In₅GaAs₂Sb₄ (space group Cm, No. 8) by optPBE-vdW => formation energy -0.13 eV/atom
TiMo₄Ge₃ (space group I4/mmm, No. 139), in the TiRu₄Ge₃ lattice by hybrid DFT (HSE06) => bulk elastic modulus 318 GPa
AlB2-type chromium diboride (space group P6/mmm, No. 191) by r²SCAN+SOC => mean density of states in a window of roughly ±0.2 eV centred on E_F 0.401 states/eV per atom, largest single-site spin moment (m_max) 2.160 μB, largest orbital moment magnitude on any atom 0.009 μB [experiment: ordered moment 0.5 μB (for Cr, in a cycloidal order, by neutron scattering, on a very thin sample)]
CaCdPH (space group P6₃mc, No. 186), (0001)-plane biaxial strain: +2%, cell clamped out of plane by r²SCAN-L => calculated energy gap 1.50 eV
Mg2HfGeO6 (space group R3), R3 order with 54% unlike pairs by DFT (r2SCAN) => ΔE relative to the R3 ordered structure (46% unlike pairs) 20.96 meV atom⁻¹
Sc2Sb2Se3Te3 (space group Pm) by DFT-LDA => calculated lowest direct band-gap energy E_dir 0.499 eV
RuInS4 (space group P21/c) by DFT (r2SCAN) => formation energy -0.42 eV/atom
Cd₄HgS₄Te (space group Cm, No. 8) by DFT (r2SCAN) => mean atomic volume 27.3 A^3/atom
NbCoSi (space group R3̄m, No. 166) by DFT (r2SCAN) => calculated density 6.593 g/cm^3, average nearest-neighbor distance 2.398 Å, length of lattice vector a 3.832 Å, cell parameter along the c axis 21.38 Å, ⟨d⟩ from the Nb site to its 10 NNs 2.745 Å
VCu (space group P4/mmm, No. 123), in the VPt lattice by DFT (r2SCAN) => calculated energy gap 0.00 eV
C6H10INO2 (space group P-1), at 2 GPa by DD-r²SCANH => calculated energy gap 6.40 eV
FeSnPb (space group Ima2, No. 46), alternating spin-up and spin-down (100) planes by BLYP => magnetic moment per atom 0.00 μB per atom